formula  symmetry  case  functional  result  expt.
KAg2NbSe4  Ama2, orthorhombic  element: Ag  PBEsol, harmonic  lowest Γ-point optical phonon frequency (PBEsol, negative if imaginary) -24 cm^-1; ω_max(Γ) (PBEsol, no NAC) 313 cm^-1; PBEsol frequency of the softest cell-doubling mode (negative values denote imaginary modes) -26 cm^-1; largest imaginary phonon frequency from PBEsol (shown as negative, 0 if none) -26 cm^-1; maximum phonon frequency (PBEsol) 317 cm^-1  -
Fe3Al  Fm-3m, cubic  -  PBEsol, harmonic  lowest Γ-point optical phonon frequency (PBEsol, negative if imaginary) 216 cm^-1; ω_max(Γ) (PBEsol, no NAC) 369 cm^-1; PBEsol frequency of the softest cell-doubling mode (negative values denote imaginary modes) 106 cm^-1; largest imaginary phonon frequency from PBEsol (shown as negative, 0 if none) 0 cm^-1; maximum phonon frequency (PBEsol) 385 cm^-1; ⟨ωph⟩ from PBEsol 240 cm^-1  -
KSn2  P-3m1, trigonal  -  PBEsol, harmonic  lowest Γ-point optical phonon frequency (PBEsol, negative if imaginary) 92 cm^-1; ω_max(Γ) (PBEsol, no NAC) 168 cm^-1; PBEsol frequency of the softest cell-doubling mode (negative values denote imaginary modes) -25 cm^-1; largest imaginary phonon frequency from PBEsol (shown as negative, 0 if none) -25 cm^-1; maximum phonon frequency (PBEsol) 171 cm^-1  -
InSbTe3  R3m, rhombohedral  element: Sb  PBEsol, harmonic  lowest Γ-point optical phonon frequency (PBEsol, negative if imaginary) 45 cm^-1; ω_max(Γ) (PBEsol, no NAC) 159 cm^-1; PBEsol frequency of the softest cell-doubling mode (negative values denote imaginary modes) 21 cm^-1; largest imaginary phonon frequency from PBEsol (shown as negative, 0 if none) 0 cm^-1; maximum phonon frequency (PBEsol) 164 cm^-1; ⟨ωph⟩ from PBEsol 89 cm^-1  -
geikielite (MgTiO3)  R-3  element: Ti  PBEsol, harmonic  lowest Γ-point optical phonon frequency (PBEsol, negative if imaginary) 222 cm^-1; ω_max(Γ) (PBEsol, no NAC) 702 cm^-1; PBEsol frequency of the softest cell-doubling mode (negative values denote imaginary modes) 130 cm^-1; largest imaginary phonon frequency from PBEsol (shown as negative, 0 if none) 0 cm^-1; maximum phonon frequency (PBEsol) 794 cm^-1; ⟨ωph⟩ from PBEsol 393 cm^-1  highest zone-centre phonon = 714 cm⁻¹ (powder, 293 K, Raman spectroscopy)
Rb2In2As2O  C2/m, monoclinic  element: In  PBEsol, harmonic  lowest Γ-point optical phonon frequency (PBEsol, negative if imaginary) 57 cm^-1; ω_max(Γ) (PBEsol, no NAC) 563 cm^-1; PBEsol frequency of the softest cell-doubling mode (negative values denote imaginary modes) 27 cm^-1; largest imaginary phonon frequency from PBEsol (shown as negative, 0 if none) 0 cm^-1; maximum phonon frequency (PBEsol) 631 cm^-1; ⟨ωph⟩ from PBEsol 135 cm^-1  -
Ba2SiTe4  P2_1/m, monoclinic  -  PBEsol, harmonic  lowest Γ-point optical phonon frequency (PBEsol, negative if imaginary) -10 cm^-1; ω_max(Γ) (PBEsol, no NAC) 356 cm^-1; PBEsol frequency of the softest cell-doubling mode (negative values denote imaginary modes) 3 cm^-1; largest imaginary phonon frequency from PBEsol (shown as negative, 0 if none) -10 cm^-1; maximum phonon frequency (PBEsol) 367 cm^-1  -
AlSiTe3  P-31m, trigonal  -  PBEsol, harmonic  lowest Γ-point optical phonon frequency (PBEsol, negative if imaginary) 60 cm^-1; ω_max(Γ) (PBEsol, no NAC) 495 cm^-1; PBEsol frequency of the softest cell-doubling mode (negative values denote imaginary modes) 15 cm^-1; largest imaginary phonon frequency from PBEsol (shown as negative, 0 if none) 0 cm^-1; maximum phonon frequency (PBEsol) 497 cm^-1; ⟨ωph⟩ from PBEsol 169 cm^-1  -